First-principles data

HSE06 run on TiRuAl2 (space group F-43m), +2.4% biaxial strain in the (001) plane, other dimensions held finished: calculated band gap = 0.76 eV
mTASK run on rhombohedral Li3MoO3F3 (space group R3, #146), -2% isotropic strain within the (0001) plane finished: calculated band gap = 5.25 eV
PBEsol run on V2AlO (space group P63/mmc) finished: calculated band gap = 0.00 eV
DD-PBE0 run on hexagonal ordered Mo0.75W0.25Te2 (space group P-6m2, #187) finished: calculated band gap = 1.36 eV
DD-r2SCANH run on 2H-ScCuO2 (space group P6_3/mmc, #194), +2% [0001] uniaxial strain finished: calculated band gap = 4.10 eV [measured: unstrained ScCuO2 (phase not stated): band gap 3.5 eV]
vdW-DF3-opt2 run on tetragonal ordered HfTaSe0.75S0.25 (space group I4mm, #107) finished: calculated band gap = 0.00 eV
LDA run on orthorhombic Ga3NPAs (space group Imm2, #44) finished: calculated band gap = 0.00 eV
r2SCAN+rVV10 run on L10 CoFe finished: calculated band gap = 0.00 eV [measured: CoFe (phase not stated): band gap 0 eV (metallic, no gap)]
HSEsol run on wurtzite ZnSe (space group P6_3mc, #186), +2% [1-100] uniaxial strain finished: calculated band gap = 2.24 eV [measured: unstrained ZnSe (wurtzite, P63mc): band gap 2.8 eV]
MN12-SX run on cubic In2Ge2S7 (space group Fd-3m, #227) finished: calculated band gap = 0.00 eV
LDA run on CdI2-type GeI2 finished: calculated band gap = 1.80 eV [measured: band gap 2.59 eV (optical measurement)]
MS-B86bl run on rhombohedral ordered In0.8Ga0.2P0.2Sb0.8 (space group R3m, #160) finished: calculated band gap = 0.00 eV